Simulation summary

crystal	symmetry	case	functional	remark	result	experimental value
Sc$_{3}$InO	Pm$\bar{3}$m	-	LDA	-	density of states within about 0.2 eV of the Fermi level 0.587 states/eV per atom	-
NiC$_{2}$N$_{2}$SeS	Cm	under uniaxial strain of +3% in the [010] direction	r2SCAN+rVV10	without LO-TO splitting	highest zone-center phonon frequency 2195 cm-1	-
Ti3InN	Pmmm	-	GGA-PBEsol	-	phonon-limited resistivity at 300 K 59.7 μΩ cm	-
Cd$_{5}$S$_{3}$Se$_{2}$	I$\bar{4}$m2	under uniaxial strain of +1% in the [001] direction	TPSS	-	calculated band gap 0.96 eV	-
Ba$_{2}$CaRuO$_{6}$	I4/m	-	GGA-PBEsol	not the ground state	net magnetic moment 0.19 μB/atom	-
NiCu	Pm$\bar{3}$m	at the lattice parameters of PdCu	PBEsol+SOC	-	density of states within about 0.2 eV of the Fermi level 1.715 states/eV per atom; largest spin moment on one atom 0.275 μB; largest orbital moment on one atom, in size 0.047 μB	-
Ni5Al3	Cmmm	+2% biaxial strain in the (010) plane	GGA-PBEsol	-	volume 11.5 Å³/atom	-
IrO2	P42/mnm	+1% uniaxial strain along [110]	GGA-PBEsol	-	volume 10.6 Å³/atom	unstrained IrO2 (P42/mnm): volume 10.68 Å³/atom (diffraction)
NaBaAgGeSe$_{4}$	I$\bar{4}$	-	HSE06	-	mean electron effective mass 0.23 m_e	-
Cs$_{2}$VF$_{4}$	I4/mmm	-	HSE12	-	net magnetic moment 0.00 μB/atom	-
CaCu2Si	R-3m	-	HSE06	-	formation energy -0.30 eV/atom	-
In$_{3}$AlP$_{4}$	R3m	under +1.5% shear between [11$\bar{2}$0] and [0001]	HSE06	-	calculated band gap 1.90 eV	In3AlP4 (alloy, P63mc): band gap 2.05 eV (nanostructure, 300 K, cathodoluminescence)
Mn$_{2}$FeIn	F$\bar{4}$3m	-	r²SCAN	not the ground state	net magnetic moment 2.58 μB/atom	-
AgAuIn2Te4	Fmm2	-	r²SCAN	-	density 6.159 g/cm³; mean distance to the nearest neighbour 2.668 Å; lattice constant a 8.893 Å; lattice constant b 9.001 Å; lattice constant c 14.08 Å; mean distance from Au to its 3 nearest neighbours 2.659 Å	-
zinc orthovanadate	P$\bar{1}$	at 5 gigapascals	r²SCAN	-	volume 11.5 Å³/atom	-
ScTiNi$_{4}$	F$\bar{4}$3m	-	MACE-MPA-0 (machine-learned potential)	-	bulk modulus 170 GPa	-
In4GaSb5	Imm2	-	PET-OMAD-S+D3(BJ) (machine-learned potential)	-	bulk modulus 48 GPa	-
PbSi$_{3}$	C2/m	-	r²SCAN	without LO-TO splitting	highest zone-center phonon frequency 504 cm-1	-
GaAl$_{3}$N$_{2}$P$_{2}$	Pm	under uniaxial strain of +3% in the [001] direction	GGA-PBEsol	-	volume 15.1 Å³/atom	-
Sr$_{2}$SeS	P4/mmm	-	r²SCAN	-	highest zone-centre vibration of the computed cell 188.3 cm⁻¹; energy of mixing from SrS and SrSe in the Fm-3m structure 14.08 meV/atom	-
delta-WN	P-6m2	+1% biaxial strain in the (10-10) plane	GGA-PBEsol	-	density of states within about 0.2 eV of the Fermi level 0.508 states/eV per atom; mean Fermi velocity 7.192 10⁵ m/s; energy relative to the unstrained cell 5.254 meV/atom; mean in-plane stress, positive in tension 8.112 GPa	-
RbKAgP	P2$_{1}$/m	-	LDA	doubtful	hole mass (harmonic mean over directions) 1.774 m_e	-
Ni$_{5}$PtCu$_{4}$Ga$_{2}$	C2/m	-	r²SCAN	-	density of states within about 0.4 eV of the Fermi level 0.645 states/eV per atom; highest zone-centre vibration of the computed cell 277.9 cm⁻¹; energy of mixing from Ni3Cu2Ga and Pt3Cu2Ga in the Cmmm structure 21.43 meV/atom	-
PdNiAgSn	I$\bar{4}$m2	-	SevenNet-0 (machine-learned potential)	doubtful: it relaxed to a cell whose proportions differ from the given one's by over 8%; without LO-TO splitting	highest zone-center phonon frequency 166 cm-1	-